Task: estimate the DFT (PBEsol) result for ordered Zr₀.₅Ti₀.₅Si [No. 11] (remark: doubtful: it includes the strain energy of another functional's geometry).
Answer: heat of formation -0.92 eV/atom

Task: estimate the DFT-LDA result for AuCuSn2 [Pnnm] (remark: doubtful: it includes the strain energy of another functional's geometry).
Answer: heat of formation -0.05 eV/atom

Q: What does DFT (PBE) give for AuLi₃ [No. 225] (remark: doubtful: it includes the strain energy of another functional's geometry)?
A: The heat of formation is -0.41 eV/atom.

Q: What does revPBE+D3(BJ) give for Bi₃Na₄SbSe₈ [No. 166] (remark: doubtful: it includes the strain energy of another functional's geometry)?
A: The heat of formation is -0.74 eV/atom.

Task: estimate the DFT (PBEsol) result for Ag2BiNbO6 [R3].
Answer: heat of formation -1.24 eV/atom

Task: estimate the WC result for ordered RuGa₀.₅Al₀.₅ [No. 123] (remark: doubtful: it includes the strain energy of another functional's geometry).
Answer: heat of formation -0.47 eV/atom

Task: estimate the DFT (r2SCAN) result for a two-dimensional structure of ordered Sn₀.₇₅Ge₀.₂₅SSe (remark: doubtful: it includes the strain energy of another functional's geometry).
Answer: heat of formation -0.36 eV/atom

Q: What does DFT (PBEsol) give for PbSO3 [P21/m]?
A: The heat of formation is -1.39 eV/atom.
Experimentally, PbSO3 (phase not stated) has a formation enthalpy of -669.9 kJ/mol (298 K).

Task: estimate the DFT (PBE) result for FeNi₂Pt [No. 187].
Answer: heat of formation -0.01 eV/atom

Task: estimate the DFT-LDA result for VSnSe4 [C2/m] (remark: doubtful: it includes the strain energy of another functional's geometry).
Answer: heat of formation -0.44 eV/atom

Q: What does DFT (PBE) give for CdGeO₄Zn [No. 51]?
A: The heat of formation is -1.34 eV/atom.

Task: estimate the PBE+D3(BJ) result for ordered BiOBr₀.₅Cl₀.₅ [No. 74].
Answer: heat of formation -1.35 eV/atom

Q: What does DFT-LDA give for ordered Mg₀.₅Cd₀.₅GeAs₂ [No. 82] (remark: doubtful: it includes the strain energy of another functional's geometry)?
A: The heat of formation is -0.14 eV/atom.

Task: estimate the DFT (PBEsol) result for CdO₄SiZn [No. 24].
Answer: heat of formation -1.96 eV/atom

Q: What does rSCAN give for PdSi₂Ti [No. 31] (remark: doubtful: it includes the strain energy of another functional's geometry)?
A: The heat of formation is -0.49 eV/atom.

Task: estimate the DFT-LDA result for ordered In₀.₅Ga₀.₅ [No. 221] (remark: doubtful: it includes the strain energy of another functional's geometry).
Answer: heat of formation 0.07 eV/atom

Q: What does SevenNet-l3i5 (machine-learned potential) give for Be2Zn2Se3Te [Pmm2]?
A: The heat of formation is -0.65 eV/atom.

Q: What does r2SCAN+rVV10 give for Mo₂ReS₄TaTe₄ [No. 6] (remark: doubtful: it includes the strain energy of another functional's geometry)?
A: The heat of formation is -0.60 eV/atom.

Task: estimate the MACE-MPA-0 (machine-learned potential) result for a two-dimensional structure of ordered Sn₀.₅Ge₀.₅Bi₂Se₄.
Answer: heat of formation -0.36 eV/atom

Task: estimate the PET-MAD-S 1.6 (machine-learned potential) result for C14 Laves phase CaLi₂.
Answer: heat of formation -0.02 eV/atom
In experiments on CaLi2 (P63/mmc), the formation enthalpy is -8.701 kJ/mol (solution calorimetry in liquid Sn).

Task: estimate the DFT (PBEsol) result for HfTa2Ge4Si2 [P2].
Answer: heat of formation -0.46 eV/atom

Task: estimate the DFT (r2SCAN) result for Co₃Ni₂Pt₂ [No. 139] (remark: doubtful: it includes the strain energy of another functional's geometry).
Answer: heat of formation -0.05 eV/atom

Task: estimate the MACE-MPA-0 (machine-learned potential) result for Co₂NiSi₂V [No. 11].
Answer: heat of formation -0.52 eV/atom

Q: What does SevenNet-0 (machine-learned potential) give for Mn2AlAs [P21]?
A: The heat of formation is -0.26 eV/atom.

Task: estimate the r2SCAN+D3(BJ)+SOC result for a two-dimensional structure of ordered HfS₁.₅Se₀.₅ [No. 8] (1 layer thick).
Answer: heat of formation -1.73 eV/atom

Task: estimate the DFT-LDA result for ordered Cd₀.₅Hg₀.₅Te [No. 156] (remark: doubtful: it includes the strain energy of another functional's geometry).
Answer: heat of formation -0.20 eV/atom

Q: What does DFT-LDA give for N₂OTi₂ [No. 36] (remark: doubtful: it includes the strain energy of another functional's geometry)?
A: The heat of formation is -2.12 eV/atom.

Q: What does DFT (r2SCAN) give for BiLiO₃ [No. 148]?
A: The heat of formation is -1.29 eV/atom.

Q: What does DFT (r2SCAN) give for As₂H₅O₁₀P [No. 2] (remark: doubtful: it includes the strain energy of another functional's geometry)?
A: The heat of formation is -1.32 eV/atom.

Task: estimate the DFT-LDA result for IPTi [No. 156].
Answer: heat of formation -0.81 eV/atom

Task: estimate the DFT (PBEsol) result for AlIn₂N₈Sc₄Y [No. 12].
Answer: heat of formation -1.31 eV/atom

Q: What does PBE+D3 give for Cd8Zn4Se5S3Te4 [P1] (remark: doubtful: it includes the strain energy of another functional's geometry)?
A: The heat of formation is -0.58 eV/atom.